Calculated properties

compound	space group	system	lab value	functional	remark	result
MgPt	P4/mmm, No. 123	-	-	PET-OMat-S (machine-learned potential)	-	volume 15.9 Å3/atom
TiAgZnCd	P4mm, No. 99	-	-	PET-OMAD-S (machine-learned potential)	-	volume 16.5 Å3/atom
NaBa2CsCl6	R3, No. 146	-	-	DFT-PBEsol	-	εs 6.6
ordered Ge0.25Sn0.75O	Amm2, No. 38	-	-	rVV10	-	formation enthalpy -1.38 eV per atom
Na2CN2	C2/m, No. 12	-	-	DFT-PBEsol	without LO-TO splitting	highest optical phonon frequency at Γ 2030 cm^-1
ordered ZnS0.5Se0.5	P-4m2, No. 115	-	-	MACE-MPA-0 (machine-learned potential)	-	lowest zone-center optical phonon frequency (negative if imaginary) 60.70 cm^-1
La6BiPSe4	C2/m, No. 12	-	-	PET-OMat-S (machine-learned potential)	-	volume 29.7 Å3/atom
Ca4Ga6O13	I-43m	on the lattice of Ca4Al6O13	-	MACE-MPA-0 (machine-learned potential)	without LO-TO splitting	highest optical phonon frequency at Γ 726 cm^-1
BaSrCuAs2	Cmc21, No. 36	[001], [010] shear strain component = +4.5%	-	DFT (r2SCAN)	doubtful: it relaxed to a cell whose proportions differ from the given one's by over 8%	N(E) within ~0.2 eV of EF 0.591 states/eV per atom; strain-induced change in total energy 3.423 meV atom⁻¹; shear stress 0.828 GPa
ScMoSnN	P-3m1, No. 164	-	-	HSE12+SOC	-	theoretical energy gap 0.00 eV
PdPt3S4	Fmmm, No. 69	-	-	DFT-PBEsol	-	transverse elastic wave velocity in the polycrystal 1.806 km s⁻¹; Debye temperature (elastic) 230.9 K
BaAg2GeSSe3	P1, No. 1	-1% [100] uniaxial strain	-	DFT (r2SCAN)	-	lowest zone-center optical phonon frequency (negative if imaginary) 35.68 cm^-1
KHf2N3	P-3m1, No. 164	-	-	DFT (r2SCAN)	-	lowest zone-center optical phonon frequency (negative if imaginary) 68.74 cm^-1; average κL at 300 K 15.67 W/(m·K); 300 K lattice thermal conductivity (LTC) transverse to the c axis 21.36 W/(m·K); lattice contribution to the c-axis thermal conductivity at 300 K 4.282 W/(m·K); κl,avg (300 K, no isotope scattering) 16.13 W/(m·K)
Ti6ZnSi	Pm-3	-	-	DFT-PBEsol	-	intrinsic resistivity at 300 K 77.0 micro-ohm cm
CsRbKSb	F-43m, No. 216	-	-	DFT (r2SCAN)	-	G_Hill 8.40 GPa; Hill-averaged Young's modulus 20.96 GPa; second-order elastic constant C11 20.86 GPa; second-order elastic constant C12 10.29 GPa; second-order elastic constant C44 11.46 GPa
V7Cr	I4/mmm, No. 139	(001) biaxial strain, ε = +3%	-	PET-MAD-S 1.6 (machine-learned potential)	-	lowest zone-center optical phonon frequency (negative if imaginary) 146.9 cm^-1
TiTaGe	Pmmn	-	-	optB88-vdW	-	N(E) within ~0.2 eV of EF 0.677 states/eV per atom
Zr2Ta2SiGe	Imma, No. 74	(001) biaxial strain, ε = +2%	-	OFR2	-	N(E) within ~0.4 eV of EF 0.468 states/eV per atom
KTlGeCl5Br	Imm2	on the lattice of RbTlGeCl5Br	-	DFT (r2SCAN)	without LO-TO splitting	highest optical phonon frequency at Γ 304 cm^-1
Mg2CdZn3Te6	P3m1, No. 156	(0001) biaxial strain, ε = +0.8%	-	DFT (r2SCAN)	-	theoretical min. direct gap 1.643 eV
TaV2N	C2/m, No. 12	-	-	DFT (LDA)	doubtful: it includes the strain energy of another functional's geometry	formation enthalpy -0.93 eV per atom
Pb3GeSe4	R-3m, No. 166	-	-	DFT-PBEsol	-	calculated density 7.893 g/cm^3; mean nearest-neighbour (NN) spacing 2.961 angstrom; a 4.207 angstrom; unit-cell edge length c 41.60 angstrom; ⟨dNN⟩ (Ge site, 6-fold coordination) 2.842 angstrom
BaGa2B2O7	R32, No. 155	-	BaGa2B2O7 (Cmcm): volume = 12.36 Å³/atom (diffraction)	DFT-PBEsol	-	volume 15.6 Å3/atom
Mg4SeO3	Pm-3m, No. 221	-	-	HSE06+BSE	-	refractive index at 589 nm including excitonic effects 2.084
HfTiCu	I4mm, No. 107	-3% [100] uniaxial strain	-	DFT (r2SCAN)	without LO-TO splitting	highest optical phonon frequency at Γ 249 cm^-1
Zr3TiV2C6	P3m1, No. 156	-	-	PET-OMAD-S (machine-learned potential)	-	second-order elastic constant C44 189.4 GPa; Hill-averaged Poisson ratio 0.215; polycrystalline P-wave velocity 8.704 km s⁻¹; transverse elastic wave velocity in the polycrystal 5.244 km s⁻¹; Debye temperature (elastic) 780.2 K
MgC2	P42/mnm, No. 136	-	-	M06-2X	-	theoretical energy gap 6.57 eV
Rb3Al2GaBi3H3	R3, No. 146	-	-	DFT (r2SCAN)	-	volume 28.1 Å3/atom
Co2RuSi2	I4/mmm	-1% biaxial strain in the (001) plane	-	DFT (LDA)	-	N(E) within ~0.2 eV of EF 1.217 states/eV per atom
MgPtZn	Amm2, No. 38	-	-	DFT-PBEsol	-	incompressibility 128 GPa
CdAlSbSe	R3m, No. 160	-	-	CAM-B3LYP	-	theoretical energy gap 3.67 eV
Ba2YAu5S6	C2/m, No. 12	-	-	DFT-PBEsol	-	me* 0.41 m₀